Computed values

wurtzite ZnO (P6_3mc), +2.4% biaxial (10-10) strain at constant perpendicular cell length; LDA; calculated band gap: 0.6 eV; vs experimental value: unstrained ZnO (hexagonal, P63mc): band gap = 3.35 eV
NbCu (P4/mmm); HSE06; calculated band gap: 0.0 eV
V4Ga2CN (P-3m1); HSE12s; calculated band gap: 0.0 eV
KGeP (P3m1); LDA (VWN); calculated band gap: 0.6 eV
ScZrIn6 (P4/mmm); LDA; calculated band gap: 0.0 eV
GeSn2Se2Te (P3m1); HSE06; calculated band gap: 0.6 eV
ordered InAs0.8Sb0.2 (R3m), external pressure of 1 GPa; r2SCAN0; calculated band gap: 0.8 eV
TlInSeCl6 (I-4), in the TlInSeBr6 lattice; AM05; calculated band gap: 2.7 eV
BaLaZnIn3 (P3m1); HSE06; calculated band gap: 0.0 eV
CsK2Cu3As2 (R-3m); PBEsol; calculated band gap: 1.0 eV
PbCdSn2Se4 (C2/m), -1.5% biaxial strain in the (010) plane; HSE06; calculated band gap: 0.7 eV
GeSi5C6 (P31m); GW (G₀W₀@r2SCAN); calculated band gap: 3.2 eV
Sr2Nb2O7 (C2/m); HSE06; calculated band gap: 5.6 eV; vs experimental value: Sr2Nb2O7 (phase not stated): band gap = 3.9 eV (indirect, with tail to 3.4 eV, photoelectrolysis quantum efficiency)
GaB2N2P (I-4m2), external pressure of 9 GPa; M08-HX; calculated band gap: 4.4 eV
In2GaAl2Sb5 (I-4m2); GW (G₀W₀@HSE06); calculated band gap: 1.2 eV
NaIrTe2 (P63/mmc); DSH; calculated band gap: 1.1 eV
LaFAt2 (R3m); HSE06+D3(BJ); calculated band gap: 2.9 eV
KBrF6 (R-3), in the KClF6 lattice; HSE06; calculated band gap: 5.1 eV
GaGeSb2 (R-3m); HSE06; calculated band gap: 0.0 eV
CaBa2Br6 (R-3m); r2SCAN; calculated band gap: 4.5 eV
Hf2PS2 (R-3m); HSE06+D3(BJ); calculated band gap: 0.0 eV
Ba2AlSi (Amm2); LDA; calculated band gap: 0.0 eV
Si2GeAl (Cm); rMS-RPBEl; calculated band gap: 0.0 eV
RhPSe (P2_13); GW (G₀W₀@r2SCAN); calculated band gap: 1.8 eV
Sc2SbTe (R-3m); r2SCAN; calculated band gap: 0.0 eV
CaNi2PtAl2 (Cmmm); GAM; calculated band gap: 0.0 eV
Ba2TiSnO6 (Fm-3m); HSE06; calculated band gap: 4.6 eV
MgCdPb2As4 (I-4), on the lattice of MgCdPb2P4; TPSS; calculated band gap: 0.0 eV
ordered CdS0.6Se0.4 (Immm); vdW-DF3-opt1; calculated band gap: 0.0 eV
YTiMoIr2 (I-4m2); HSE06; calculated band gap: 0.0 eV
ZnGa2Se2 (C2/m), in the HgGa2Se2 lattice; HSE06 (remark: doubtful: it relaxed to a cell whose proportions differ from the given one's by over 8%); calculated band gap: 1.2 eV
wurtzite InAs, [11-20] axis strained uniaxially by +2%; HSE06; calculated band gap: 0.3 eV; vs experimental value: InAs (wurtzite, P63mc): band gap = 0.48 eV (nanostructure, 10 K, polarized photocurrent spectroscopy)